Task: estimate the SevenNet-l3i5 (machine-learned potential) result for monoclinic MgO3Zn2 (Cm).
Answer: E_f -1.83 eV/atom

Task: estimate the WC result for orthorhombic Ge6NbTa2 (C222) (+2% isotropic strain within the (010) plane).
Answer: electronic DOS in a window of about ±0.2 eV centered on the Fermi energy 0.394 states/eV per atom

Task: estimate the PET-OMat-S (machine-learned potential) result for monoclinic B2NbTa (Pm).
Answer: atomic volume 11.5 A^3/atom

Task: estimate the PBEsol result for trigonal Co6Fe3GeSi2 (P-3m1).
Answer: length of lattice vector a 3.945 angstrom, unit-cell parameter c 9.673 angstrom, density 8.278 g/cm^3 and average nearest-neighbor distance ⟨d_NN⟩ 2.394 angstrom

Task: estimate the MACE-MPA-0 (machine-learned potential) result for LiGaTe2 (R3m).
Answer: min. optical phonon freq. at Γ (imag. as negative) 40.49 cm^-1

Task: estimate the PBE result for orthorhombic Fe2NiPt (Pmmm).
Answer: electronic DOS in a window of about ±0.2 eV centered on the Fermi energy 0.603 states/eV per atom, Fermi velocity averaged over the Fermi surface 4.255 10⁵ m/s, spin polarization near E_F -41.47 % and largest local magnetic moment (spin contribution) 2.694 μ_B

Task: estimate the HSE06@PBE result for trigonal Cd3MgO4 (P3m1).
Answer: theoretical lowest direct bandgap 1.400 eV

Q: What does PET-MAD-S 1.6 (machine-learned potential) give for BiSc2F9 (Cmmm) (remark: without LO-TO splitting)?
A: The highest phonon wavenumber at q = 0 (without LO–TO splitting) is 596 cm^-1.

Q: What does r2SCAN give for a two-dimensional crystal of Bi4GeS8Sn (remark: doubtful: the k-points may have missed a band edge, or a crossing of bands)?
A: The electron affinity is 6.25 eV.

Task: estimate the MACE-MPA-0 (machine-learned potential) result for Y2GeSiO7 (Pm) (-1% biaxial strain in the (001) plane).
Answer: atomic volume 13.7 A^3/atom

Task: estimate the rev-vdW-DF2 result for SnTiMoSe6 (Cm).
Answer: density 6.025 g/cm^3, average nearest-neighbor distance ⟨d_NN⟩ 2.583 angstrom, length of lattice vector a 13.80 angstrom, length of lattice vector b 3.502 angstrom, unit-cell parameter c 8.679 angstrom and interaxial angle β in the conventional cell 104.6 degrees

Q: What does PBEsol give for rhombohedral CdO2Zn (R-3m)?
A: The K_0 is 164 GPa.

Task: estimate the PBEsol result for orthorhombic GeNi2Si (Pmc21) (-0.5% uniaxial strain parallel to [010]).
Answer: longest Si bond length in the first coordination shell 2.752 angstrom and mean ε_trans 0.162 %

Q: What does revPBE give for orthorhombic CoPW (Pnma) (under +4.5% shear between [100] and [010])?
A: The theoretical electronic band gap is 0.00 eV.

Q: What does PBEsol give for monoclinic Cu2InO4Sc (C2/m) (-1.5% isotropic strain within the (001) plane)?
A: The strain energy is 4.383 meV per atom and the mean in-plane stress (negative in compression) is -3.497 GPa.

Q: What does LDA give for orthorhombic CdGaInO4 (Imma) (-2.25% equibiaxial strain in (100), other strain components zero)?
A: The conduction-band effective mass is 0.17 m_0.

Q: What does PBEsol give for tetragonal Pb4SnTe5 (I4/mmm)?
A: The E_f is -0.36 eV/atom.

Q: What does rVV10 give for orthorhombic AlAs4B3 (Amm2) (remark: doubtful)?
A: The orientationally averaged effective hole mass (harmonic average) is 0.633 m_0.

Q: What does PBEsol give for YAgZnP2 (P3m1) (remark: without LO-TO splitting)?
A: The highest phonon wavenumber at q = 0 (without LO–TO splitting) is 303 cm^-1.

Q: What does PBE+D3(BJ) give for Al2Te3 (P-3m1) (+1.2% uniaxial strain along [11-20])?
A: The electronic DOS in a window of about ±0.2 eV centered on the Fermi energy is 0.336 states/eV per atom, the strain energy is 0.812 meV per atom and the σ (uniaxial, tension positive) is 0.833 GPa.

Q: What does PBE give for ScY2AlO6 (Cm)?
A: The ⟨d_NN⟩ (Y site, 4-fold coordination) is 2.247 angstrom.

Task: estimate the PBE+D3(BJ) result for trigonal PtS2Se2Zr (P3m1) (under +0.75% shear between [0001] and [1-100]).
Answer: strain energy 0.042 meV per atom and σ_shear 0.072 GPa

When CuCl (P63mc) is measured, the volume is 21.25 Å³/atom (diffraction).
Q: What does PBEsol give for beta-copper(I) chloride?
A: The atomic volume is 18.7 A^3/atom.

Q: What does PBE+D3(BJ) give for monoclinic Re3SSe4Te (Cm)?
A: The atomic volume is 19.9 A^3/atom.

Q: What does rev-vdW-DF2 give for orthorhombic lead(II) oxide (Pmn21)?
A: The min. optical phonon freq. at Γ (imag. as negative) is 51.37 cm^-1.

Q: What does PET-OMat-S (machine-learned potential) give for MnP-type PdSi (Pnma) (+0.75% biaxial strain in the (001) plane)?
A: The strain energy is 0.920 meV per atom and the mean in-plane stress (negative in compression) is 1.334 GPa.

Task: estimate the SevenNet-l3i5+D3(BJ) (machine-learned potential) result for rhombohedral GeHfO6Zn2 (R3) (remark: without LO-TO splitting).
Answer: highest phonon wavenumber at q = 0 (without LO–TO splitting) 725 cm^-1

In experiments on MgO (Fm-3m) at ambient pressure, the volume is 9.35 Å³/atom (300 K, diffraction).
Task: estimate the rigid-ion Morse (force field) result for magnesium oxide (P = 10 GPa).
Answer: atomic volume 9.0 A^3/atom

Task: estimate the PBE result for orthorhombic CsGaOSe (Pmm2) (P = 4 GPa).
Answer: atomic volume 24.4 A^3/atom

Q: What does PBE give for trigonal BaCd2P2 (P-3m1) (+1% equibiaxial strain in (11-20), other strain components zero)?
A: The orientationally averaged effective hole mass (harmonic average) is 0.162 m_0, the strain energy is 1.860 meV per atom and the mean in-plane stress (negative in compression) is 1.176 GPa.

Task: estimate the PBE result for rhombohedral AlGaNSb (R3m).
Answer: atomic volume 18.8 A^3/atom

Q: What does r2SCAN give for Cu9In2Sn (P-3m1)?
A: The E_f is 0.03 eV/atom.